Computed values

Q: What does Boltzmann equation in r²SCAN+rVV10 give for Y$_2$O$_2$IBr (R3m, no. 160) (temperature: 300)?
A: The mean lattice thermal conductivity at 300 K by the Boltzmann equation in r2SCAN is 8.84 W/(m K), the lattice thermal conductivity in its worst direction at 300 K by the Boltzmann equation in r2SCAN is 1.15 W/(m K), the ratio of the lattice thermal conductivity in r2SCAN with dispersion forces at 300 K in the best direction to that in the worst is 11.1, the mean width of the phonons, as a share of their frequency, in r2SCAN with dispersion forces at 300 K is 1.3 % and the share of the lattice thermal conductivity that is tunnelling between modes at 300 K by the Boltzmann equation in r2SCAN is 1 %.

Task: estimate the r²SCAN+D4 result for WSe$_2$ (tungsten(IV) selenide) (P$\bar{6}$m2, no. 187).
Answer: volume 22.7 Å³/atom
When WSe2 (P63/mmc) is measured, the volume is 20.26 Å³/atom (diffraction).

Q: What does DFT (PBEsol) give for LiPtH2 (R-3m)?
A: The density is 10.08 g/cm³ and the states at Fermi level is 0.13 per eV per atom.

Q: What does DFT-LDA give for Sn$_2$Cs$_2$O$_3$ (Pmmn, no. 59)?
A: The volume is 24.0 Å³/atom.
When Sn2Cs2O3 (Pnma) is measured, the volume is 26.63 Å³/atom (diffraction).

Q: What does r2SCAN meta-GGA give for Ba2NI (P-3m1)?
A: The electronic permittivity by r2SCAN is 5.62.

Q: What does r²SCAN+rVV10 give for Zn$_3$Te$_4$ (C2, no. 5)?
A: The density is 5.73 g/cm³, the energy above competing phases is 86 meV/atom and the cohesive energy is 2.52 eV/atom.

Q: What does r2SCAN meta-GGA give for Li$_2$KAs (Pmmn, no. 59)?
A: The volume is 23.2 Å³/atom.

Task: estimate the r2SCAN meta-GGA result for Ac2MgThO6 (P21/c).
Answer: density 8.58 g/cm³, energy above competing phases 135 meV/atom and cohesive energy 6.69 eV/atom

Task: estimate the r2SCAN meta-GGA result for CsGaF3 (P-3m1).
Answer: volume 23.6 Å³/atom

Q: What does r²SCAN+rVV10 give for HgCsI$_3$ (Pmm2, no. 25)?
A: The formation energy is -0.94 eV/atom.

Task: estimate the r2SCAN meta-GGA result for Sc$_3$LuCs$_4$O$_8$ (P1, no. 1).
Answer: density 4.68 g/cm³, energy above competing phases 6 meV/atom and cohesive energy 5.52 eV/atom

Task: estimate the r²SCAN+rVV10 result for 2H-NbLiS$_2$.
Answer: density 4.34 g/cm³, energy above competing phases -66 meV/atom and cohesive energy 5.16 eV/atom

Task: estimate the r²SCAN+rVV10 result for Sr3Hg2 (P4/mbm).
Answer: spin polarisation of the current, negative for the minority spin 0.0 %, root-mean-square Fermi velocity 3.81 10⁵ m/s, lowest plasma frequency of any direction 2.63 eV, resistivity times mean free path 23.9 10⁻¹⁶ Ω m², resistivity times mean free path, along the best axis 18.1 10⁻¹⁶ Ω m² and resistivity times mean free path, along the worst axis 28.5 10⁻¹⁶ Ω m²

Q: What does a calculation of effective masses (r²SCAN on HSE06's structure, without spin-orbit coupling) give for cubic calcium titanium trioxide?
A: The hole mass in the lightest direction is 1.79 mₑ, the hole mass in the heaviest direction is 1.79 mₑ, the holes' distance to the next band at their edge is 0.00 eV, the electrons' least distance to the next band, among the states near their edge is 0.00 eV and the holes' least distance to the next band, among the states near their edge is 0.00 eV.

Task: estimate the r²SCAN with independent particles and G0W0's gap, at long wavelengths result for TiSnO4 (Cmmm).
Answer: long-wave birefringence by independent particles 0.186 and long-wave refractive index by independent particles 2.14

Q: What does the static χ⁽²⁾, static, by perturbation theory give for PbFCl-type calcium hydride chloride?
A: The largest static d for like polarisations is 0.00 pm/V and the powder-averaged static d is 0.00 pm/V.

Q: What does r2SCAN meta-GGA give for WTaKO$_6$ (R3m, no. 160)?
A: The formation energy is -2.64 eV/atom.

Task: estimate the r2SCAN meta-GGA result for IrW$_2$N (P$\bar{6}$m2, no. 187).
Answer: magnetic moment 0.00 μB/atom

Task: estimate the HSE06, on the structure from r²SCAN+rVV10, of the electrons alone, at long wavelengths result for Au$_2$S (digold sulfide) (Pn$\bar{3}$m, no. 224).
Answer: birefringence in HSE06 0.000 and refractive index in HSE06 2.499

Q: What does r2SCAN meta-GGA give for TaI2Cl2 (Immm)?
A: The theoretical Kane energy of the transition across the least direct gap is 0.04 eV and the theoretical height of the onset of absorption above the band gap is 0.62 eV.

Task: estimate the HSE06 hybrid DFT result for Ga$_2$Mg$_3$Si$_3$N$_8$ (P$\bar{4}$, no. 81).
Answer: theoretical band gap 4.53 eV

Task: estimate the r2SCAN meta-GGA result for LiKSiF$_6$ (F$\bar{4}$3m, no. 216).
Answer: electronic permittivity 1.90

Q: What does isotropic Eliashberg theory in PBEsol give for Ta2B (I4/m)?
A: The superconducting temperature by isotropic Eliashberg theory is 0.3 K.
Measurements on Ta2B (C16 (Al2Cu type), I4/mcm) find a superconducting temperature of 3.12 K.

Q: What does r2SCAN meta-GGA give for RhNbSb (P6$_3$mc, no. 186)?
A: The formation energy is -0.35 eV/atom.